Calculated properties

AlAs3GaIn, (010) slab, approximately 10 Å in thickness, {100}-oriented in the parent tetragonal frame, phosphorus in place of the outermost arsenic / PBE+D3 / electron affinity χ: 4.27 eV
MgZnI4 (space group P2/m) / r²SCAN+rVV10 / harmonic average of the effective mass of holes over crystal directions: 0.699 m₀
Cd8Se3STe4 (space group P3m1) / Stillinger-Weber (force field) / cell volume per atom: 30.3 Å³/atom
Co2SiO4 (space group Fd-3m), neutral Si-on-Co antisite, 28-atom cell / DFT-PBE / average displacement of first-nearest-neighbor atoms away from the defect site: -0.241 angstrom / maximum atomic displacement in the host lattice: 0.430 angstrom
Fe2Co (space group Fmmm), (010) surface, 6.0 Å film / DFT-PBEsol / WF: 4.98 eV
rhombohedral Al2AsP (space group R3m), neutral hydrogen in an interstitial position, 28-atom host supercell / DFT-PBEsol (remark: doubtful: the moment doesn't fit the electron count, so bands are partly filled on this k-mesh) / total spin magnetic moment of the cell: 0.556 μ_B / maximum local spin moment: 0.044 μ_B
W2CSi (space group P-6m2), (11-20) surface, 7.4 Å film / DFT-PBEsol / avg. NN distance r_NN: 2.195 angstrom / slab thickness d between the centres of the outermost atoms: 6.164 angstrom / minimum atomic pair distance r_min: 1.991 angstrom
In4SbAs3 (space group I-42m) / DFT-PBEsol (remark: doubtful: the cell and its end members may not have kept one structure) / alloy formation enthalpy from the I-4m2 parent compounds InSb and InAs: 6.459 meV per atom
Ga4As3P (space group P-43m), neutral P vacancy, 32-atom cell / DFT-PBEsol / calculated largest eigenvalue gap in the neighborhood of the Fermi level: 0.495 eV / calculated E_LUMO − E_HOMO: 0.000 eV; vs measured: Ga4As3P (alloy, F-43m): band gap = 1.72 eV (film, photoluminescence)
hexagonal Hf3Sc(0001) surface (space group P63/mmc), t_film = 7.6 Å / PET-OMAD-S (machine-learned potential) / E_surf: 1.62 J m⁻²
monoclinic AlAs2In4P3 (space group Cm), selenium replacing phosphorus (next to 4 In), 1 in every 9 substituted / DFT-PBEsol / length of lattice vector a: 7.274 angstrom / b-axis lattice constant: 4.191 angstrom / c: 17.15 angstrom / mean dopant-site bond length (CN = 4): 2.715 angstrom / relative change in mean atomic volume: 1.995 %
monoclinic GaInSeTe (space group Cm), 2D sheet, layer number N = 1 / DFT (LDA) / calculated band gap: 1.18 eV
CoNi (space group P-6m2), (11-20) surface, 8.6 Å film / DFT (LDA) / WF: 4.86 eV
CoNi2, (0001) film, about 12 Å thick ({111} on the underlying cubic axes), with Ru for the outermost Ni / DFT-PBEsol / WF: 5.31 eV
CaGe, (001) film, about 8 Å thick, with Gd for the outermost Ca / DFT (r2SCAN) / magnetic moment: 1.80 μB per atom
trigonal NbW2(10-10) surface (space group P-3m1), t_film = 15.6 Å / DFT-PBEsol / avg. NN distance r_NN: 2.668 angstrom / slab thickness d between the centres of the outermost atoms: 13.92 angstrom / minimum atomic pair distance r_min: 2.538 angstrom